[PBE+D3(BJ)] CdCl2-type nickel iodide, sheet, 1L nanosheet (remark: not the ground state): electron affinity = 4.85 eV
[RPBE] SnSiO4 (space group P-421m), (100) surface, 9.1 Å film: calculated band gap = 1.76 eV
[GGA-PBEsol] ordered CdS0.6Se0.2Te0.2 (space group R3m), substitutional arsenic on the tellurium site, 1 out of 4: substitution energy = 0.94 eV
[HSE06 hybrid DFT] (10-11) CaAl2Si2-type Cd2BaAs2 surface, 10.6 Å slab: electron affinity = 2.82 eV
[PET-MAD-S 1.6 (machine-learned potential)] (10-10) NbZrC2 surface (space group R-3m), 3.7 Å slab: surface energy = 2.93 J/m2
[DFT-LDA] Sb3GaSe2S2Te2, sheet (remark: doubtful): electron affinity = 4.93 eV
[GGA-PBE] (100) IrLaGe3 surface (space group I4mm), 8.9 Å slab: work function = 4.10 eV
[MACE-MPA-0+D3(BJ) (machine-learned potential)] ordered ScIn0.5Al0.5O3 (space group R3), neutral missing scandium atom (site 1 of 2), 40-atom supercell, elemental reference states: defect formation energy = 12.64 eV
[LAK] Al3NPAs (space group P3m1), substitutional tellurium on the phosphorus site, 1 out of 4 (remark: doubtful): net spin moment of the cell = 0.083 μB, largest spin moment on one atom = 0.014 μB
[GGA-PBEsol] chalcopyrite CuGaTe2 (space group I-42d) (remark: doubtful: the gap is so narrow that the bands may be crossed or inverted): calculated smallest direct gap = 0.135 eV; vs expt.: band gap = 1.2 eV (chalcopyrite, 300 K)
[HSE06 hybrid DFT] Bi2LaLi3, (10-10) film, thickness of about 12 Å, with substitution of the outermost Li by In (remark: doubtful: this k-mesh is coarse for a metal): work function = 4.70 eV
[PET-MAD-S 1.6 (machine-learned potential)] InAg3 (space group P-6m2): volume = 18.9 Å³/atom; vs expt.: InAg3 (Pm-3m): volume = 17.79 Å³/atom (diffraction)
[GGA-PBE] 4H-ZnS (space group P63mc), (11-20) surface, 3.8 Å film: mean distance to the nearest neighbour = 2.264 Å, distance between the film's outermost nuclei = 2.236 Å, shortest distance between two atoms = 2.264 Å
[GGA-PBE] InCuNi (space group P3m1): volume = 14.8 Å³/atom
[MACE-MPA-0 (machine-learned potential)] MnFeP2S6 (space group C2) (remark: doubtful: it includes the strain energy of another functional's geometry): energy of formation = -0.32 eV/atom
[GGA-PBEsol] cadmium selenide (CdSe) (space group P63/mmc), (11-20) slab, 8.1 Å slab: electron affinity = 5.16 eV; vs expt.: CdSe (P63mc): electron affinity = 4.95 eV (approximate value)
[PBE+D3(BJ)] BiSbSeSTe (space group P2/m): calculated band gap = 0.59 eV
[GGA-PBEsol] (110) CuAu-type InMg surface, 13.7 Å slab: density of states within about 0.2 eV of the Fermi level = 0.436 states/eV per atom
[SevenNet-l3i5 (machine-learned potential)] NbGaC2 (space group P63mc), neutral missing carbon atom (next to 3 Ga and 1 Nb), 32-atom supercell, elemental reference states: defect formation energy = -1.50 eV
[PET-OMat-S (machine-learned potential)] NiSn3O4, sheet (remark: doubtful: the cell and its end members may not have kept one structure): energy of mixing from SnO and NiO as such sheets = 2.889 meV/atom
[GGA-PBE] (110) SnZrSe4 surface (space group Imma), 8.2 Å slab: surface energy = 0.22 J/m2
[GGA-PBE] HfBaCCl (space group R3m), neutral missing carbon atom, calculated in a cell of 28 atoms: mean outward shift of the defect site's first shell of neighbours = 0.145 Å, largest shift of a host atom = 0.145 Å
[GGA-PBEsol] (11-20) ordered Mg0.5Zn0.5Te surface (space group P3m1), 6.6 Å slab: mean distance to the nearest neighbour = 2.633 Å, distance between the film's outermost nuclei = 4.901 Å, shortest distance between two atoms = 2.563 Å
[GGA-PBEsol] Al2B2P3N (space group Pm): density = 2.804 g/cm³, mean distance to the nearest neighbour = 1.882 Å, lattice constant a = 5.441 Å, lattice constant b = 3.302 Å, lattice constant c = 6.016 Å, β of the conventional cell = 90.26 °
[GGA-PBEsol] SnGeSi (space group P3m1), (11-20) surface, 6.2 Å film, hydrogen-capped: ionization energy = 4.65 eV
[LAK] Al3CoRhRu (space group Amm2), neutral missing rhodium atom, 24-atom supercell, elemental reference states (remark: doubtful: it includes the strain energy of another functional's geometry): defect formation energy = 2.72 eV
[r2SCAN+D3(BJ)] 6H-cadmium iodide (space group P3m1): calculated widest gap near the Fermi level = 2.711 eV, calculated gap between filled and empty levels = 2.711 eV; vs expt.: CdI2 (phase not stated): band gap = 3.5 eV
[GGA-PBEsol] alpha-gallium, substitutional aluminum, 1 out of 32: substitution energy = 0.18 eV
[PET-OMAD-S (machine-learned potential)] rock-salt YSe (space group Fm-3m), (001) surface, 11.4 Å film: surface energy = 0.49 J/m2
[GGA-PBE] (11-20) NiVF surface (space group R3m), 3.9 Å slab: density of states within about 0.2 eV of the Fermi level = 1.289 states/eV per atom
[rev-vdW-DF2] SnHfO3 (space group R-3), sheet, 1 layer: energy of formation = -2.73 eV/atom
[SevenNet-0 (machine-learned potential)] Pb3Ni4Hf4Si (space group P-43m): volume = 19.0 Å³/atom